Calculated properties

Within PET-OMat-S (machine-learned potential), Cl12Cs4HfTi in R-3m is found to have an incompressibility of 8 GPa.

K2NbO6Sb in Pmm2 (biaxially strained by -2% in the (100) plane) was studied in PBEsol, where its distance from Nb to its farthest first-shell neighbor equals 2.005 Å and its strain perpendicular to the (100) plane equals 0.797 %.

Be2Cd3S6Zn in P1 was studied in mBJ, where its calculated smallest direct gap equals 3.356 eV.

TiRh2CuAl8 in Cmmm (-1.5% uniaxial strain along [001]) was studied in PET-OMAD-S (machine-learned potential), where its strain energy equals 2.066 meV atom⁻¹ and its applied uniaxial stress (σ > 0 for tension) equals -2.635 GPa.

Within MACE-MPA-0 (machine-learned potential), BaS2Sn in P2_1/c is found to have a V/N of 30.6 Å³/atom. In experiments on it, the volume is 28.57 Å³/atom (diffraction).

Cd6S5Te in P3m1 (-2.25% biaxial strain in the (0001) plane) was studied in MACE-MPA-0 (machine-learned potential), where its V/N equals 27.2 Å³/atom.

Within EAM (force field), cubic Laves phase Au2Pb (biaxially strained by +1.6% in the (001) plane) is found to have a lowest optical phonon frequency at Γ (imaginary shown as negative) of 41.43 cm^-1.

Within r2SCAN, In6Se7 in P2_1/m (+1.6% axial strain in the [010] direction) is found to have a calculated smallest direct gap of 0.178 eV. Experiment gives unstrained In6Se7 (P21/m) a smallest direct gap of 0.81 eV (20 K, microthermoreflectance).

ZnSnO3 in R-3 (on the lattice of ZnGeO3) was studied in rigid-ion Morse (force field), where its incompressibility equals 325 GPa.

Pb3C2Ge in P3m1 was studied in rev-vdW-DF2, where its formation energy from the elements equals 1.18 eV/atom.

ordered Al0.25Ga0.75N in Cc was studied in PBEsol, where its crystal density equals 5.446 g/cm^3, its average nearest-neighbor distance equals 1.917 Å, its cell length a equals 6.325 Å, its unit-cell edge length b equals 10.96 Å, its unit-cell edge length c equals 6.035 Å and its β angle of the conventional unit cell equals 121.6 °.

Within PBEsol, ordered Sc0.5Al0.5N in R-3m is found to have a calculated smallest direct gap of 1.470 eV.

Within PBE0@PBE, ordered Sn0.5Ge0.5O2 in Pnc2 (biaxially strained by +1.5% in the (001) plane) is found to have a calculated E_gap of 3.58 eV.

AgCuS in Cmcm (biaxially strained by -1.5% in the (001) plane) was studied in PBEsol (remark: doubtful: it relaxed to a cell whose proportions differ from the given one's by over 8%), where its strain energy equals 3.988 meV atom⁻¹ and its ⟨σ∥⟩ (tension positive) equals -2.614 GPa.

A sheet of SnPt3S2Se6 (-1.6% uniaxial strain along a shortest lattice vector) was studied in PBEsol, where its electron affinity equals 4.60 eV.

LaNO2Zr in I2_12_12_1 was studied in SCAN, where its CBM effective mass equals 0.67 mₑ.

ordered GaSe0.875S0.125 in Pm was studied in LDA, where its calculated smallest direct gap equals 0.798 eV.

Within r2SCAN, YScAl4N6 in Cm (+0.75% biaxial strain in the (001) plane) is found to have a V/N of 10.1 Å³/atom.

Within PET-OMat-S (machine-learned potential), LaRh6Sn4Y in P6/mmm is found to have a C44 of 59.14 GPa, a Poisson's ratio νH in the Hill approximation of 0.286, a longitudinal acoustic velocity (polycrystalline average) of 4.773 km/s, a polycrystalline transverse sound velocity of 2.613 km/s and a Debye temperature from elastic constants of 318.9 K.

Within HSE06, CdTe (+2.4% axial strain in the [111] direction) is found to have a calculated E_gap of 1.19 eV. When unstrained CdTe (F-43m) is measured, the band gap is 1.49 eV (300 K).

CoLiO4P in I-4 was studied in PBE (remark: doubtful: it includes the strain energy of another functional's geometry), where its formation energy from the elements equals -1.89 eV/atom.

Within LDA, CaHf2O6Sr in Amm2 is found to have a formation energy from the elements of -3.73 eV/atom.

Al5Mo3 in P4/mmm was studied in MACE-MPA-0 (machine-learned potential), where its V/N equals 15.1 Å³/atom.

AlO6Sc3 in R3 was studied in MACE-MPA-0 (machine-learned potential), where its C44 equals 90.76 GPa, its Poisson's ratio νH in the Hill approximation equals 0.284, its longitudinal acoustic velocity (polycrystalline average) equals 8.768 km/s, its polycrystalline transverse sound velocity equals 4.817 km/s and its Debye temperature from elastic constants equals 717.5 K.